Simulation summary

* KBiTi2O6 [#123], on the lattice of KBiZr2O6: DFT-PBEsol average nearest-neighbour interatomic distance 2.210 angstrom, ⟨d⟩ from the Ti site to its 6 NNs 2.060 angstrom
* CdZnSc4O8 [#216]: PBE0 calculated bandgap energy 5.53 eV
* Heusler Rh2CuSn: DFT-PBEsol D(E) averaged from about 0.2 eV below to about 0.2 eV above EF 0.387 states/eV per atom, average electron speed at the Fermi level 5.199 10⁵ m/s
* α-caesium chloride, +1.5% biaxial strain in the (001) plane: DFT-PBE average high-frequency dielectric constant 2.698, lowest optical phonon frequency at Γ (imaginary shown as negative) 67.49 cm⁻¹ [experiment: unstrained CsCl (Pm-3m): electronic permittivity = 2.62 (optical frequencies)]
* PdCoB2 [I-4m2]: PET-OMat-S (machine-learned potential) average volume per atom 9.2 Å3/atom
* SrCaSn2O6 [#121]: PBE0@PBE calculated bandgap energy 4.40 eV
* SnSSe [#164]: PBE+D3(BJ) volumetric mass density 5.527 g cm⁻³, average nearest-neighbour interatomic distance 2.707 angstrom, lattice parameter a 3.726 angstrom, unit-cell edge length c 11.48 angstrom, ⟨d⟩ from the Sn site to its 6 NNs 2.735 angstrom [experiment: a = 3.716 Å (CdI2 type (C6))]
* HfSnS4 [#31], at 20 GPa: DFT-PBE calculated bandgap energy 0.36 eV
* SnGeSeTe [#31], -0.75% uniaxial strain along [100]: GW (G₀W₀@PBE) calculated bandgap energy 0.47 eV
* Pb2ScNbO6 (PSN) [#123]: HSEsol calculated bandgap energy 2.33 eV [experiment: Pb2ScNbO6 (alloy, Pm-3m): band gap = 3.2 eV (optical absorption edge)]
* LuY [R-3m]: SevenNet-l3i5 (machine-learned potential) heat of formation 0.02 eV per atom
* Hg2SSe [#156], +0.5% uniaxial strain along [0001]: PET-MAD-S 1.6 (machine-learned potential) average volume per atom 28.0 Å3/atom
* Ge7Si3 [#160], +3% biaxial strain in the (0001) plane: Tersoff (force field) average volume per atom 22.9 Å3/atom
* Hf6ZrN7 [#12]: RPBE D(E) averaged from about 0.4 eV below to about 0.4 eV above EF 0.310 states/eV per atom
* PbPSe3, 2D sheet: PET-OMAD-S (machine-learned potential) average in-plane Young's modulus of the sheet 15.82 N/m
* Bi3PO7 [#2]: DFT-PBE orientationally averaged effective hole mass (harmonic average) 1.568 m_e
* MoV3S8 [#12]: DFT-r2SCAN volumetric mass density 4.197 g cm⁻³, average nearest-neighbour interatomic distance 2.325 angstrom, lattice parameter a 10.53 angstrom, b lattice parameter 6.393 angstrom, unit-cell edge length c 5.941 angstrom, lattice parameter β (conventional cell) 90.52 deg
* La3ScO6 [#146], +1.6% biaxial strain in the (0001) plane: B3LYP calculated lowest direct bandgap 5.587 eV
* Ga4TeSe2S [#156]: PET-OMat-S+D3(BJ) (machine-learned potential) lowest optical phonon frequency at Γ (imaginary shown as negative) 18.51 cm⁻¹
* InTlNSb [#156]: PET-OMat-S (machine-learned potential) average volume per atom 24.3 Å3/atom
* Pd3Bi2S2 [#166], +1.2% shear strain between [0001] and [1-100]: DFT-PBEsol calculated bandgap energy 0.00 eV
* BaSrTi2O6 [Cm], +4.5% shear strain between [100] and [010]: WC calculated lowest direct bandgap 2.356 eV [experiment: BaSrTi2O6 (alloy, Pm-3m): smallest direct gap = 3.96 eV (film, optical transmittance)]
* MnSnSe3 [#146], -1% uniaxial strain along [0001]: DFT-PBEsol magnetization M 0.69 μB/atom
* CuAu-ordered Ga2AsP: DFT-PBEsol (remark: without LO-TO splitting) ω_max(Γ) 352 cm⁻¹